Calculated properties

According to MACE-MPA-0 (machine-learned potential), NaAlZr2O6 in #123 has a cell volume per atom of 14.1 Å^3/atom. According to MACE-MPA-0 (machine-learned potential), WMn in #65 has a cell volume per atom of 14.0 Å^3/atom. According to PBE+D3(BJ), NbWS4 in #187 has a cell volume per atom of 18.0 Å^3/atom. According to DFT (PBE), FeSi-type RuSi in P213 (+3% uniaxial strain along [111]) has a cell volume per atom of 13.5 Å^3/atom. According to PET-OMAD-S (machine-learned potential), Zn5Sn in #155 has a cell volume per atom of 17.4 Å^3/atom. At the r2SCAN meta-GGA level, Hf2ZrTiO8 in #111 (+2.4% biaxial strain parallel to (001)) shows a cell volume per atom of 11.0 Å^3/atom. According to DFT (PBEsol), HfSn3S8 in R-3m has a cell volume per atom of 23.0 Å^3/atom. At the DFT (PBEsol) level, Pb2ZrTiO6 in #25 (+0.8% biaxial strain parallel to (001)) shows a cell volume per atom of 13.6 Å^3/atom. At the DFT (PBEsol) level, SnWO5 in #6 shows a cell volume per atom of 13.6 Å^3/atom. At the PET-OMat-S (machine-learned potential) level, CaMg in #221 shows a cell volume per atom of 31.2 Å^3/atom. At the r2SCAN meta-GGA level, Mg3Zn3S5Te in #156 shows a cell volume per atom of 22.6 Å^3/atom. At the DFT (PBEsol) level, Ru2GaP in #4 (uniaxial [001] strain of -2%) shows a cell volume per atom of 13.4 Å^3/atom. At the PET-OMat-S (machine-learned potential) level, BaSrO2 in R-3m (-1.2% biaxial strain in the (11-20) plane) shows a cell volume per atom of 19.5 Å^3/atom. At the MACE-MPA-0 (machine-learned potential) level, Ni2InSb in #4 (at a pressure of 9 GPa) shows a cell volume per atom of 15.5 Å^3/atom. According to SevenNet-l3i5 (machine-learned potential), HfTaAl3C4 in #187 (uniaxial [1-100] strain of -1.6%) has a cell volume per atom of 11.5 Å^3/atom. At the DFT (PBEsol) level, tetragonal SrSnO3 (at a pressure of 2.5 GPa) shows a cell volume per atom of 13.1 Å^3/atom. In the lab, SrSnO3 (Pnma) at ambient pressure shows a volume of 13.13 Å³/atom (diffraction). According to rSCAN, Au2NiSn in #225 has a cell volume per atom of 16.8 Å^3/atom. At the DFT-LDA level, NaLiGe2Ta2O10 in #5 (at a pressure of 4 GPa) shows a cell volume per atom of 11.5 Å^3/atom. According to EAM (force field), Ag2Cu3 in #166 has a cell volume per atom of 14.4 Å^3/atom. According to DFT (PBE), TiSiO4 in #216 has a cell volume per atom of 20.9 Å^3/atom. According to DFT (PBE), LaAgSb2 in P4/nmm has a cell volume per atom of 27.3 Å^3/atom. According to PET-OMat-S (machine-learned potential), Ge2V2Te5 in P-3m1 has a cell volume per atom of 26.8 Å^3/atom. According to DFT (PBE), L12 WCo3 has a cell volume per atom of 11.6 Å^3/atom. Experimentally, WCo3 (P63/mmc) has a volume of 11.69 Å³/atom (diffraction). According to PBE+D3(BJ), IrTe2 in #164 has a cell volume per atom of 23.7 Å^3/atom. As measured, IrTe2 (C2) has a volume of 23.77 Å³/atom (100 K, diffraction).